Computed values

DFT (r2SCAN) predicts that ordered SrGe1.5Si0.5 (space group Fmmm, no. 69) has an enthalpy of formation of -0.45 eV/atom.
DFT (r2SCAN) gives Ga5InBa5 (space group P-6m2, no. 187) a mean Bader atomic volume of barium of 32.0 Å3, a mean Bader atomic volume of indium of 61.9 Å3 and a mean Bader atomic volume of gallium of 26.8 Å3.
DFT (r2SCAN) predicts that ZnPd6Zr (space group P4/mmm, no. 123) has a volume-normalised absorption cross-section of a small spherical particle in water over 400–700 nm of 9.3 μm²/μm³ and a volume-normalised absorption cross-section of a small spherical particle in water over 700–1350 nm of 4.8 μm²/μm³.
DFT (r2SCAN) predicts that MnRh2Ge (space group P4/mmm, no. 123) has a total magnetic moment per atom of 1.22 μB per atom. Experimentally, MnRh2Ge (Fm-3m) has a saturation moment per atom of 1.155 μB (saturation magnetisation).
r²SCAN shifted to the HSE06 gap gives Ba3Gd2O5Br2 (space group I4/mmm) a refractive index extrapolated to infinite wavelength of 1.92, a high-frequency dielectric constant ε∞ of 3.67, an index of refraction n for 589 nm light of 1.95, a Δn(λ → ∞) of 0.006, a birefringence at 589 nm of 0.007 and an Abbe number of 38.
DFT (r2SCAN) predicts that GaNi9Fe2 (space group P4/mmm, no. 123) has a spectral width of the hyperbolic regime of 0.00 eV and a mean interband ε″ (800–2500 nm) of 46.
DFT (r2SCAN) predicts that AmLiSe2 (space group R-3m, no. 166) has a lithium electric field gradient (Vzz) of 0.02 ×10²¹ V/m², a selenium electric field gradient (Vzz) of 0.61 ×10²¹ V/m² and an asymmetry parameter of the electric field gradient at Se of 0.00.
DFT (r2SCAN) predicts that Pt6IrMn (space group C2/m, no. 12) has an abs(m_spin) on Mn (SOC) of 4.00 Bohr magnetons and an abs(m_spin) on Ir (SOC) of 0.20 Bohr magnetons.
DFT (r2SCAN) gives AlZn2CuSe4 (space group I-42m, no. 121) a copper electric field gradient (Vzz) of 1.03 ×10²¹ V/m², an asymmetry parameter of the electric field gradient at Cu of 0.00, a magnitude of the Cu quadrupole coupling constant of 5.47 MHz, a max. NQR freq. (Cu) of 2.74 MHz, a zinc electric field gradient (Vzz) of -0.21 ×10²¹ V/m² and an asymmetry parameter of the electric field gradient at Zn of 0.00.
DFT (r2SCAN) predicts that ZnPt2La (space group R-3m, no. 166) has a volume-normalised absorption cross-section of a small spherical particle in water over 400–700 nm of 15 μm²/μm³ and a volume-normalised absorption cross-section of a small spherical particle in water over 700–1350 nm of 6.0 μm²/μm³.
DFT (r2SCAN) predicts that Pt5Pd4Ge4 (space group I4/m, no. 87) has an average Pd Bader charge of -0.16 e, an average Pt Bader charge of -0.43 e and an average Ge Bader charge of 0.69 e.
DFT (r2SCAN) predicts that LiH2As3O9 (space group P2_1/c, no. 14) has an energy above the convex hull of 3 meV per atom, a crystal binding energy relative to isolated atoms of 4.05 eV/atom and a density of 3.41 g/cm^3.
r²SCAN with spin–orbit coupling predicts that Tl2InP2S7 (space group C2/m) has a spin splitting of the valence band of 0.00 meV, a k-linear spin-splitting coefficient of the valence band of 0.00 eV Å, a spin-orbit-induced spin splitting in the conduction band of 0.00 meV and a spin-splitting coefficient αCB of 0.00 eV Å.
r²SCAN+U predicts that FeMn3RbO8 (space group Cm, no. 8) has an energy above the convex hull of 0.0 meV per atom and a density of 5.04 g/cm^3.
DFT (r2SCAN) predicts that Mg2BiSe (space group R-3m) has a wavelength at the reflectance minimum of 400 nm and a reflectance R(λ_dip) of 24 %.
DFT (r2SCAN) gives BiGa2Sr6 (space group Immm, no. 71) a minimum Ga–Ga interatomic distance of 2.54 Å, a Sr–Ga nearest-neighbor distance of 3.24 Å and a Sr–Bi nearest-neighbor distance of 3.53 Å.